Computed values

DD-RSH-CAM gives As_N (next to 2 Sc and 4 Y) in Y₃Sc₂InN₆ (yttrium scandium indium nitride) (space group P2/m, #10) (substitution level 1/12) a calculated widest DOS gap near the Fermi level EF of 1.330 eV and a calculated highest occupied to lowest unoccupied eigenvalue gap of 1.330 eV. HSE06 predicts that P substituting for Se (site 2 of 2) in ZnIn2S2Se2 (space group P1) (1 in 10) has a calculated widest DOS gap near the Fermi level EF of 1.611 eV, a calculated highest occupied to lowest unoccupied eigenvalue gap of 1.611 eV, a total spin moment per cell of 1 Bohr magnetons and a maximum local spin moment of 0.500 Bohr magnetons. HSE06 gives Sn_Al (6-fold site) in a sheet of Al₂S₃ (aluminum sulfide) (substitution level 1/8) a calculated widest DOS gap near the Fermi level EF of 1.888 eV and a calculated highest occupied to lowest unoccupied eigenvalue gap of 0.000 eV. HSE06+D3(BJ) predicts that Hg_Ga in ordered In₀.₇₅Ga₀.₂₅Se (space group Pmm2, #25) (substitution level 1/4) has a calculated widest DOS gap near the Fermi level EF of 0.833 eV and a calculated highest occupied to lowest unoccupied eigenvalue gap of 0.000 eV. HSE06 gives Bi_Cu in Cu₂CdSiS₄ (space group Pmn2₁, #31) (dopant: Bi, 12.5%) a calculated widest DOS gap near the Fermi level EF of 1.471 eV and a calculated highest occupied to lowest unoccupied eigenvalue gap of 1.471 eV. Experiment gives undoped Cu2CdSiS4 (orthorhombic, Pmn21) a band gap of 2.45 eV. r²SCAN predicts that Ag_Zn (site 3 of 3) in Zn₃PBrI₂ (space group Pm, #6) (substitution level 1/12) has a calculated widest DOS gap near the Fermi level EF of 1.603 eV and a calculated highest occupied to lowest unoccupied eigenvalue gap of 0.000 eV. evGW0@r2SCAN gives S_O (4-fold site) in Bi₃InO₆ (bismuth indium oxide) (space group R3̄, #148) (substitution level 1/24) a calculated widest DOS gap near the Fermi level EF of 3.103 eV and a calculated highest occupied to lowest unoccupied eigenvalue gap of 3.103 eV. r²SCAN gives a neutral Pb-on-S antisite in PbCd3SSe3 (space group Pmm2) (32-atom cell) a calculated widest DOS gap near the Fermi level EF of 0.893 eV and a calculated highest occupied to lowest unoccupied eigenvalue gap of 0.893 eV. HSE06+D3(BJ) gives a neutral S-on-Se antisite (site 1 of 7) in In4Ga4SSe7 (space group P1) (32-atom cell) a calculated widest DOS gap near the Fermi level EF of 1.378 eV and a calculated highest occupied to lowest unoccupied eigenvalue gap of 1.378 eV. DD-RSH-CAM gives Ag_Ge in GeHfO₃ (space group R3m, #160) (substitution level 1/7) a calculated widest DOS gap near the Fermi level EF of 4.143 eV, a calculated highest occupied to lowest unoccupied eigenvalue gap of 0.000 eV, a total spin moment per cell of 1 Bohr magnetons and a maximum local spin moment of 0.068 Bohr magnetons. HSE06+D3(BJ) gives V_Te[0] in TeOSe (space group P2₁/m, #11) (periodic cell with 24 atoms) a calculated widest DOS gap near the Fermi level EF of 1.295 eV and a calculated highest occupied to lowest unoccupied eigenvalue gap of 1.295 eV. r²SCAN predicts that Sb_Pb in a sheet of PbFAt (substitution level 1/8) has a calculated widest DOS gap near the Fermi level EF of 0.920 eV and a calculated highest occupied to lowest unoccupied eigenvalue gap of 0.920 eV. HSE06 gives W substituting for Sc in 2H-ScCuO2 (space group P63/mmc) (12.5% W) a calculated widest DOS gap near the Fermi level EF of 1.965 eV, a calculated highest occupied to lowest unoccupied eigenvalue gap of 1.965 eV, a total spin moment per cell of 3 Bohr magnetons and a maximum local spin moment of 2.259 Bohr magnetons. Experiment gives undoped ScCuO2 (phase not stated) an optical gap of 3.3 eV. HSE06 predicts that W substituting for V in scheelite-type ScVO4 (space group I41/a) (1 in 8) (remark: doubtful) has a calculated widest DOS gap near the Fermi level EF of 2.057 eV. In the lab, undoped ScVO4 (I41/amd) shows an optical gap of 3.49 eV (77 K, lowest band of the luminescence excitation spectrum). PBEsol gives MgY2HfO6 (space group P21/c) a calculated widest DOS gap near the Fermi level EF of 4.723 eV and a calculated highest occupied to lowest unoccupied eigenvalue gap of 4.723 eV. B3PW91 predicts that a neutral O vacancy (site 2 of 4) in HfGe3O8 (space group P2/m) (48-atom cell) has a calculated widest DOS gap near the Fermi level EF of 2.270 eV and a calculated highest occupied to lowest unoccupied eigenvalue gap of 2.270 eV. LDA gives La_Hf in cubic Hf₃N₄ (substitution level 1/12) a calculated widest DOS gap near the Fermi level EF of 0.929 eV and a calculated highest occupied to lowest unoccupied eigenvalue gap of 0.000 eV. In experiments on undoped Hf3N4 (cubic Th3P4 type, I-43d), the band gap is 1.8 eV (nearly direct; spectroscopy combined with theory, soft X-ray spectroscopy). DD-RSH-CAM gives Bi_Hf in BaB₂HfO₆ (space group R3̄, #148) (substitution level 1/4) a calculated widest DOS gap near the Fermi level EF of 4.424 eV, a calculated highest occupied to lowest unoccupied eigenvalue gap of 2.628 eV, a total spin moment per cell of 1 Bohr magnetons and a maximum local spin moment of 0.242 Bohr magnetons. r²SCAN predicts that Se_Ga in wolframite-type GaTaO₄ (substitution level 1/4) has a calculated widest DOS gap near the Fermi level EF of 1.851 eV and a calculated highest occupied to lowest unoccupied eigenvalue gap of 0.934 eV. When undoped GaTaO4 (P2/c) is measured, the band gap is 4.61 eV (powder, diffuse reflectance). HSE06 predicts that a neutral S vacancy (site 2 of 5) in Pb7S5SeTe (space group Cm) (42-atom cell) has a calculated widest DOS gap near the Fermi level EF of 0.432 eV and a calculated highest occupied to lowest unoccupied eigenvalue gap of 0.406 eV. HSE06 predicts that Rh_Zn in Ag₂ZnSiO₄ (space group Pc, #7) (substitution level 1/4) has a calculated widest DOS gap near the Fermi level EF of 1.522 eV, a calculated highest occupied to lowest unoccupied eigenvalue gap of 1.522 eV and a total spin moment per cell of 3 Bohr magnetons. HSE06 predicts that a neutral Sr vacancy (site 2 of 2) in Sr3HfFe2O9 (space group P-3m1) (45-atom cell) has a calculated widest DOS gap near the Fermi level EF of 0.234 eV, a calculated highest occupied to lowest unoccupied eigenvalue gap of 0.234 eV, a total spin moment per cell of 22 Bohr magnetons and a maximum local spin moment of 3.923 Bohr magnetons. HSE06 predicts that a neutral Sc vacancy in BaSc2HfO6 (space group Pmc21) (40-atom cell) has a calculated widest DOS gap near the Fermi level EF of 2.724 eV, a calculated highest occupied to lowest unoccupied eigenvalue gap of 1.414 eV, a total spin moment per cell of 3 Bohr magnetons and a maximum local spin moment of 0.693 Bohr magnetons. HSE06 gives ScAl₃C₃ (scandium aluminum carbide) (space group P6₃/mmc, #194) a calculated widest DOS gap near the Fermi level EF of 0.750 eV and a calculated highest occupied to lowest unoccupied eigenvalue gap of 0.750 eV.